Computed values

BaY2Zr in P-6m2
functional: PET-MAD-S 1.6 (machine-learned potential)
single-crystal elastic constant C44: 6.91 GPa
Poisson's ratio (Voigt–Reuss–Hill average): 0.335
longitudinal wave velocity of the polycrystalline aggregate: 2.997 km s⁻¹
shear sound speed (polycrystalline): 1.492 km s⁻¹
elastic Debye temperature θ_D: 153.8 K

fluorite CaF2, [001] axis strained by +1%, remaining dimensions unchanged
functional: PBE+D3(BJ)
energy difference ΔE with respect to the unstrained lattice: 0.457 meV per atom
uniaxial stress (tension positive): 1.570 GPa

Pt2Si in P63/mmc
functional: DFT-PBE
cell volume per atom: 15 A^3/atom
experiment: Pt2Si (I4/mmm): volume 15.49 Å³/atom (diffraction)

brookite (O2Ti), (001) biaxial strain, ε_∥ = +2.4%, ε_⊥ = 0
functional: DFT-PBEsol
remark: doubtful
energy difference ΔE with respect to the unstrained lattice: 16.37 meV per atom